Simulation summary

When HfZrGeSiO₈ in #82 ((1,1) superlattice) is calculated with MACE-MPA-0 (machine-learned potential), the elastic stiffness c44 is 72.98 GPa, the max. Γ phonon freq. (computed cell) is 795.6 cm⁻¹, the Poisson's ratio ν_H in the Hill approximation is 0.317, the aggregate compressional wave velocity V_P is 7.135 km/s, the speed of sound (shear waves, polycrystal) is 3.696 km/s and the Debye temperature from elastic constants is 563.8 K.
We ran PBE+D3(BJ) on a sheet of MgCl2 (two layers, parallel, Cl over a deeper Cl) and found that its a is 3.625 Å, its mean nearest-neighbour distance is 2.506 Å, its height difference Δz between the highest and lowest atoms is 8.634 Å and its center-to-center interlayer distance is 5.873 Å.
We ran rev-vdW-DF2 on HfZrS₂Se₂ in #156 ((1,1) superlattice) and found that its atomic volume is 23.5 Å³/atom.
We ran GGA-PBEsol on HfSn₃Se₄S₄ in #166 ((2,2) superlattice) and found that its ΔH_f is -0.60 eV atom⁻¹.
We ran GGA-PBEsol on InBAl₂Sb₂AsP in #6 ((2,2) superlattice) and found that its mean density of states in a window of roughly ±0.4 eV centred on E_F is 0.084 states/eV per atom.
When Hf4H7O in P-43m is calculated with GGA-PBEsol, the mean density of states in a window of roughly ±0.4 eV centred on E_F is 0.288 states/eV per atom.
When AlSb (aluminium antimonide) in #216 is calculated with DFT-LDA, the isotropic shear modulus μ (Hill approximation) is 32.24 GPa, the Young's modulus E in the Hill approximation is 81.26 GPa, the elastic stiffness c11 is 86.82 GPa, the elastic stiffness c12 is 41.41 GPa and the elastic stiffness c44 is 40.77 GPa. Experiment gives it a shear modulus of 31.9 GPa, a Young's modulus of 83 GPa (polycrystal, 298 K), a C11 of 88.34 GPa (zinc blende, 296 K, ultrasound), a C12 of 43.4 GPa (single crystal, 300 K) and a C44 of 40.76 GPa (zinc blende, 300 K).
When CdAs2 in I4122 is calculated with r2SCAN meta-GGA, the ΔH_f is -0.15 eV atom⁻¹. Experimentally, it has a formation enthalpy of -17.6 kJ/mol (298.15 K).
When a 2D sheet of ordered In₀.₅Ga₀.₅S (bilayer, 180° twist, S on top of S) is calculated with PBE+D3 (remark: doubtful), the electron affinity is 4.30 eV.
We ran GGA-PBE on a 2D sheet of C (carbon) (parallel-stacked bilayer with C in the hollow position) and found that its computed electronic band gap is 0.00 eV.
When MoWS₂Se₂ in #187 ((1,1) superlattice) is calculated with PBE+D3(BJ), the max. Γ phonon freq. (computed cell) is 455.4 cm⁻¹, the hole effective mass (harmonic mean over directions) is 0.750 m₀, the isotropic shear modulus μ (Hill approximation) is 46.41 GPa, the Young's modulus E in the Hill approximation is 111.0 GPa, the elastic stiffness c11 is 218.6 GPa and the elastic stiffness c12 is 45.44 GPa.
When Rh (elemental rhodium) in #225 is calculated with GGA-PBEsol, the a is 3.780 Å, the density is 12.66 g cm⁻³, the mean nearest-neighbour distance is 2.673 Å and the mean separation ⟨d⟩ between rhodium and its 12 closest neighbors is 2.673 Å. When it is measured, a = 3.8 Å (fcc, 298 K) and the density is 12.44 g/cm³ (at STP).
When PdPtSi₂ in #11 ((1,1) superlattice) is calculated with GGA-PBEsol (remark: doubtful: the average over energy may be far from the value at the Fermi level itself, and can even change the other way), the mean density of states in a window of roughly ±0.4 eV centred on E_F is 0.247 states/eV per atom.
We ran rev-vdW-DF2 on a 2D sheet of PbBi₂Te₄ (bilayer, parallel stacking, Te over Te) and found that its interlayer binding energy of the bilayer is 0.171 J/m².
We ran PET-MAD-S 1.6 (machine-learned potential) on ordered Zn₀.₅Hg₀.₅S in #31 and found that its atomic volume is 22.6 Å³/atom.
When a 2D sheet of BiSbSe₂Te (bilayer, 180° twist, Se on top of Se) is calculated with r2SCAN+D3(BJ), the electron affinity is 4.66 eV.
When EuGe₂ (europium digermanide) in #191 is calculated with MACE-MPA-0 (machine-learned potential), the ΔH_f is -0.51 eV atom⁻¹.
When a 2D sheet of SnSb₂Se₂Te₂ (double layer, interlayer rotation 180°, Te at the Se top site) is calculated with HSE06@PBE, the computed minimum vertical band gap is 0.377 eV.
When CeLaTa₂SeS in #99 ((1,1) superlattice) is calculated with SevenNet-l3i5 (machine-learned potential), the ΔH_f is -0.71 eV atom⁻¹.
When a 2D sheet of GeSb₂Te₄ (GST-124) is calculated with TPSS (remark: doubtful), the electron affinity is 4.15 eV.
When ScN (scandium(III) nitride) in #225 is calculated with DFT-LDA, the a is 4.436 Å, the density is 4.488 g cm⁻³, the mean nearest-neighbour distance is 2.218 Å and the mean separation ⟨d⟩ between scandium and its 6 closest neighbors is 2.218 Å. Measurements on it find a = 4.505 Å (NaCl type) and a density of 4.21 g/cm³ (B1).
We ran r2SCAN+D4 on a 2D sheet of InTe (indium(II) telluride) (bilayer, 180° twist, Te on top of Te) and found that its IP is 5.45 eV.
When ordered MoS₁.₅Se₀.₅ in #156 is calculated with PBE+D3(BJ), the average ε_∞ is 13.28 and the static refractive index n(0) averaged over directions is 3.644.
When CuAgIn₂S₄ in #115 ((1,1) superlattice) is calculated with DFT-LDA, the atomic volume is 21.8 Å³/atom.